SevenNet-l3i5 (machine-learned potential) run on MnFePd3Ni3 (P-4m2) (remark: without LO-TO splitting) finished: highest-frequency Γ mode without LO–TO splitting = 277 cm⁻¹
MACE-MPA-0 (machine-learned potential) run on scandium yttrium aluminum oxide ScYAl₂O₆ (P3̄m1, #164) finished: elastic tensor component C44 = 136.4 GPa, Voigt-Reuss-Hill Poisson ratio ν_VRH = 0.287, longitudinal wave velocity of the polycrystalline aggregate = 8.315 km s⁻¹, speed of sound (shear waves, polycrystal) = 4.541 km s⁻¹, Debye characteristic temperature from elastic data = 671.7 K
PBE+D3(BJ) run on BiI₃ (bismuth iodide) (P3̄, #147) finished: volume per atom = 45.1 A^3/atom [measured: volume 41.94 Å³/atom (diffraction)]
vdW-DF-C09 run on titanium nickel silicide Ti₃NiSi₈ (Pm3̄m, #221), on the lattice of Co3NiSi8 finished: calculated VBM–CBM gap = 0.00 eV
MACE-MPA-0 (machine-learned potential) run on lead titanium hafnium oxide Pb₂TiHfO₆ (I4mm, #107) finished: ΔHf = -2.59 eV atom⁻¹
r²SCAN run on YB6 (Pm-3m) finished: Voigt-Reuss-Hill Poisson ratio ν_VRH = 0.280, longitudinal wave velocity of the polycrystalline aggregate = 9.014 km s⁻¹, speed of sound (shear waves, polycrystal) = 4.983 km s⁻¹, Debye characteristic temperature from elastic data = 773.6 K [measured: Debye temperature 706 K (CaB6-type cubic, single crystal, calorimetric, low-temperature specific heat)]
PET-OMat-S (machine-learned potential) run on calcite-type scandium borate (R3̄c, #167) finished: elastic tensor component C44 = 68.64 GPa, Voigt-Reuss-Hill Poisson ratio ν_VRH = 0.288, longitudinal wave velocity of the polycrystalline aggregate = 8.830 km s⁻¹, speed of sound (shear waves, polycrystal) = 4.819 km s⁻¹, Debye characteristic temperature from elastic data = 735.9 K
PBEsol run on indium gallium oxide In₃GaO₆ (R3, #146) finished: calculated VBM–CBM gap = 1.34 eV
PBEsol run on strontium aluminum hafnium oxide SrAl₂HfO₆ (R32, #155), at 8 GPa finished: volume per atom = 9.8 A^3/atom
PET-OMat-S (machine-learned potential) run on Ni₃Pd intermetallic (Pmm2, #25) finished: ΔHf = 0.07 eV atom⁻¹
PBE run on GeSe, sheet, +1.6% uniaxial strain in its plane, at right angles to a shortest lattice vector, other dimensions held (remark: doubtful: the k-points may have missed a band edge, or a crossing of bands) finished: me* = 0.32 m0
LDA run on Ge₂CO₂ (I4̄m2, #119) finished: K0 = 79 GPa
PBEsol run on titanium bismuth iron oxide TiBiFe₂O₆ (R3, #146), +2% biaxial strain in the (0001) plane, other dimensions held finished: total magnetic moment per atom = 0.01 μ_B/atom
PBEsol run on barium strontium ruthenium oxide BaSrRu₂O₆ (Amm2, #38), +1.2% biaxial strain in the (001) plane finished: maximum first-shell bond length around strontium = 2.615 Å, out-of-plane strain ε⊥ for the (001) orientation = -1.155 %
r²SCAN run on magnesium zinc oxide MgZn₄O₅ (C2/m, #12), +2.25% uniaxial strain along [001], other dimensions held finished: calculated VBM–CBM gap = 1.95 eV [measured: Zn0.8Mg0.2O (alloy, wurtzite, P63mc): optical gap 3.75 eV (film, 300 K, nominal composition, Mg fraction 0.1725 by EDX, Tauc plot of absorption)]
SCAN run on Bi₂Se₃ (bismuth triselenide), 2D slab finished: VBM depth below vacuum = 6.16 eV